First-principles data

Bi2Te3 (dibismuth tritelluride) [R-3m, no. 166], -2.25% biaxial (0001) strain at constant perpendicular cell length
functional: r2SCAN+rVV10
calculated smallest direct gap: 0.456 eV
lab value: unstrained Bi2Te3 (R-3m): smallest direct gap = 0.18 eV

orthorhombic perovskite barium metatitanate, (001) in-plane biaxial strain of -1.6%
functional: GW (G0W0 from PBE)
calculated smallest direct gap: 3.788 eV
lab value: unstrained BaTiO3 (tetragonal, P4mm): smallest direct gap = 3.13 eV (single crystal, 298 K, from k^2 extrapolation, optical absorption edge)

high quartz (silicon(IV) oxide), -0.75% uniaxial strain parallel to [0001]
functional: DFT-LDA
calculated smallest direct gap: 6.064 eV
lab value: unstrained SiO2 (P42/mnm): optical gap = 8.75 eV (single crystal, 290 K, optical absorption threshold)

RbCsMg2F6 [P4/mmm]
functional: PBE0@PBE
calculated smallest direct gap: 10.12 eV

half-Heusler NbCoSn, (001) in-plane biaxial strain of -0.75%
functional: GW (G0W0 from PBE)
calculated smallest direct gap: 1.635 eV

ZrO2 [P42/nmc]
functional: HSE06 hybrid DFT
calculated smallest direct gap: 5.805 eV
lab value: ZrO2 (tetragonal, P42/nmc): smallest direct gap = 5.87 eV (film, nanostructure, 5 nm layers in Al2O3 nanolaminate, Al2O3 absorption subtracted, optical transmission and reflection)

SbAsTa2O8 [P1, no. 1]
functional: HSE06@PBE
calculated smallest direct gap: 4.051 eV

Ba2ZrTiO6 (barium zirconium titanium oxide) [P4mm, no. 99], -2% uniaxial strain parallel to [100]
functional: DFT (PBE)
calculated smallest direct gap: 2.581 eV

SiC (carborundum) [P6_3/mmc, no. 194]
functional: GFN1-xTB (tight binding)
calculated smallest direct gap: 4.148 eV
lab value: SiC (3C, F-43m): smallest direct gap = 6.0 eV (298 K)

cubic cadmium difluoride, (001) in-plane biaxial strain of -1.2%
functional: GW (G0W0 from PBE)
calculated smallest direct gap: 6.365 eV
lab value: unstrained CdF2 (Fm-3m): smallest direct gap = 8.7 eV

SnPtSe4 (tin platinum selenide), isolated sheet
functional: DFT (PBEsol)
calculated smallest direct gap: 1.425 eV

cubic lanthanum aluminium oxide [Pm-3m, no. 221], -2% uniaxial strain parallel to [001]
functional: HSE06@PBE
calculated smallest direct gap: 5.143 eV
lab value: unstrained LaAlO3 (R-3c): band gap = 5.6 eV (single crystal, optical measurement)

GaSe (gallium monoselenide), isolated sheet, +0.75% equibiaxial in-plane strain
functional: DFT (PBEsol)
calculated smallest direct gap: 2.041 eV

La4N2Te3 [Pnnm, no. 58]
functional: HSE06 hybrid DFT
calculated smallest direct gap: 1.302 eV

cubic SrHfO3 [Pm-3m], at 8 GPa
functional: GW (G0W0 from PBE)
calculated smallest direct gap: 5.882 eV
lab value: SrHfO3 (Pnma): band gap = 6.1 eV (film, spectroscopic ellipsometry)

GeSi3 [Cm], +2% uniaxial strain along [001], other dimensions held
functional: PBE0
calculated smallest direct gap: 1.655 eV

ordered Cd0.5Zn0.5Te [P3m1, no. 156], under an applied pressure of 6 GPa
functional: HSE06@PBE
calculated smallest direct gap: 1.908 eV

PbSnO3 (lead metastannate) [Amm2, no. 38]
functional: HSE03
calculated smallest direct gap: 3.174 eV
lab value: PbSnO3 (Fd-3m): band gap = 2.8 eV (powder, UV-vis diffuse reflectance)

BaSr2Sn3O9 [P4/mmm], +0.8% uniaxial strain along [110]
functional: HSE06@PBE
calculated smallest direct gap: 3.489 eV

alpha-NaFeO2-type potassium bismuth disulfide, at the lattice parameters of TlBiS2
functional: PBE0@PBE
calculated smallest direct gap: 3.079 eV
lab value: unstrained KBiS2 (alloy, Fm-3m): band gap = 1.23 eV (diffuse reflectance)

GeSn2N4 [Pm, no. 6]
functional: HSE06@PBE
calculated smallest direct gap: 1.599 eV

SrCaTi2O6 (strontium calcium titanium oxide) [I-42m, no. 121], (001) in-plane biaxial strain of -3%
functional: optB88-vdW
calculated smallest direct gap: 2.324 eV

YIn2N3 (yttrium indium nitride) [Immm, no. 71]
functional: HSE06@PBE
calculated smallest direct gap: 1.416 eV

FeTeSe [Pmn2_1, no. 31]
functional: B3LYP
calculated smallest direct gap: 1.930 eV